Simulation summary

Task: estimate the r2SCAN+rVV10 result for Cs2ScInBr6 (Fm-3m).
Answer: mean atomic volume 37.2 Å³ per atom

Q: What does HSE06+D3 give for MoSSe (R3m)?
A: The mean atomic volume is 17.7 Å³ per atom.

Task: estimate the DFT (r2SCAN) result for Ca4Ga3Si5 (Pmm2).
Answer: mean atomic volume 21.1 Å³ per atom

Experiment gives HBO2 (P21/c) a volume of 8.87 Å³/atom (diffraction).
Task: estimate the DFT (r2SCAN) result for HBO2 (C2).
Answer: mean atomic volume 7.2 Å³ per atom

Q: What does r2SCAN+rVV10 give for Bi3CuMg2Ti3 (P63/mcm)?
A: The mean atomic volume is 20.5 Å³ per atom.

Task: estimate the DFT (r2SCAN) result for ordered K0.5Na0.5AgCl2 (Pmmm).
Answer: mean atomic volume 23.4 Å³ per atom

In the lab, Li2SeO4·H2O (P21) shows a volume of 11.30 Å³/atom (293 K, diffraction).
Task: estimate the DFT (r2SCAN) result for Li2SeO4·H2O (P21).
Answer: mean atomic volume 11.2 Å³ per atom

Q: What does r2SCAN+rVV10 give for ordered KBr0.5Cl2.5 (P-1)?
A: The mean atomic volume is 28.1 Å³ per atom.

Q: What does DFT (r2SCAN) give for LiCuAl2Si (P3m1)?
A: The mean atomic volume is 15.9 Å³ per atom.

Task: estimate the DFT (r2SCAN) result for YHO (P4/nmm).
Answer: mean atomic volume 12.5 Å³ per atom

Task: estimate the r2SCAN+rVV10 result for Tl2PbMo2O8 (R-3m).
Answer: mean atomic volume 17.1 Å³ per atom

Q: What does DFT (r2SCAN) give for Sn3Sr (P63/mmc)?
A: The mean atomic volume is 29.8 Å³ per atom.

In the lab, Mg3Pd (P63cm) shows a volume of 19.39 Å³/atom (293 K, diffraction).
Task: estimate the DFT (r2SCAN) result for Mg3Pd (Fm-3m).
Answer: mean atomic volume 18.0 Å³ per atom

Q: What does DFT (r2SCAN) give for PPdS (P21/c)?
A: The mean atomic volume is 17.7 Å³ per atom.

Task: estimate the hybrid DFT (HSE06) result for ordered Ga0.8Al0.2N (Imm2).
Answer: mean atomic volume 11.2 Å³ per atom

Experimentally, HgMoO4 (C2/c) has a volume of 13.58 Å³/atom (diffraction).
Task: estimate the DFT (r2SCAN) result for HgMoO4 (I41/a).
Answer: mean atomic volume 13.0 Å³ per atom

Task: estimate the r2SCAN+rVV10 result for C2FK3Pd (P4/mmm).
Answer: mean atomic volume 22.8 Å³ per atom

Q: What does r2SCAN+rVV10 give for Sb3AsO6 (P-1)?
A: The mean atomic volume is 16.6 Å³ per atom.

Q: What does DFT (r2SCAN) give for GaLuSe2 (R3m)?
A: The mean atomic volume is 26.0 Å³ per atom.

Q: What does DFT (r2SCAN) give for Na2O5PbSr2 (C2/m)?
A: The mean atomic volume is 15.0 Å³ per atom.

Task: estimate the r2SCAN+rVV10 result for NaB5C (Pnma).
Answer: mean atomic volume 9.5 Å³ per atom

Task: estimate the r2SCAN+rVV10 result for ordered GaSn0.5Si0.5S3 (P1).
Answer: mean atomic volume 23.0 Å³ per atom

Task: estimate the r2SCAN+rVV10 result for Na3NiGaSi (P-3m1).
Answer: mean atomic volume 26.2 Å³ per atom

Q: What does DFT (r2SCAN) give for Ag2LaPdY2 (P4/mmm)?
A: The mean atomic volume is 24.1 Å³ per atom.

As measured, INTi (Pmmn) has a volume of 20.68 Å³/atom (diffraction).
Task: estimate the r2SCAN+D4 result for INTi (P42/nmc).
Answer: mean atomic volume 21.2 Å³ per atom

Q: What does r2SCAN+rVV10 give for FSb2SeSr (C2/m)?
A: The mean atomic volume is 25.3 Å³ per atom.

Q: What does r2SCAN+D4 give for Cl2O2W (Pmc21)?
A: The mean atomic volume is 23.7 Å³ per atom.

Q: What does r2SCAN+rVV10 give for Zr3Rh2IrBi3 (P3m1)?
A: The mean atomic volume is 21.8 Å³ per atom.

Task: estimate the rev-vdW-DF2 result for PoSiZr (P4/nmm).
Answer: mean atomic volume 23.9 Å³ per atom

Measurements on Cl2Mg (P-3m1) find a volume of 22.68 Å³/atom (diffraction).
Task: estimate the r2SCAN+rVV10 result for Cl2Mg (Pnnm).
Answer: mean atomic volume 21.3 Å³ per atom

Q: What does r2SCAN+D4 give for Br2GeH3N (Cm)?
A: The mean atomic volume is 18.7 Å³ per atom.

Task: estimate the DFT (r2SCAN) result for Ru6Sb3Ti5 (R3m).
Answer: mean atomic volume 16.6 Å³ per atom